Simulation summary

HfTi2Cr in Immm, #71 by PBEsol -> average volume per atom 16.3 Å3/atom
rutile-type magnesium hydride, at 3 GPa by TM -> average volume per atom 9.3 Å3/atom; vs expt.: MgH2 (P42/mnm) at ambient pressure: volume 10.27 Å³/atom (diffraction)
ScPtP in F-43m by PBEsol -> average volume per atom 17.6 Å3/atom
BaCaZn2Ag2 in P-3m1, #164 by PET-OMAD-S (machine-learned potential) -> average volume per atom 24.4 Å3/atom
Sc2InN3 in P2_1/m, #11 by r2SCAN -> average volume per atom 11.9 Å3/atom
ZrW2Si2 in P4/mbm, #127 by PET-OMAD-S (machine-learned potential) -> average volume per atom 15.4 Å3/atom
Hf2GaC in P63/mmc by SevenNet-0 (machine-learned potential) -> average volume per atom 16.7 Å3/atom
BaSrAuZn in R3m, #160 by vdW-DF-cx -> average volume per atom 35.4 Å3/atom
LaNi2As2 in I4/mmm, +0.75% biaxial strain in the (001) plane by PBEsol -> average volume per atom 16.8 Å3/atom
RbKF2 in R-3m, #166 by PET-MAD-S 1.6 (machine-learned potential) -> average volume per atom 20.5 Å3/atom
CuMnAs in P4/nmm, #129 by CHGNet 0.3.0 (machine-learned potential) (remark: not the ground state) -> average volume per atom 14.3 Å3/atom
strontium aluminate (SrAl2O4) in C2, #5, -0.75% biaxial strain in the (010) plane by PBEsol -> average volume per atom 13.6 Å3/atom; vs expt.: unstrained SrAl2O4 (P21): volume 13.71 Å³/atom (diffraction)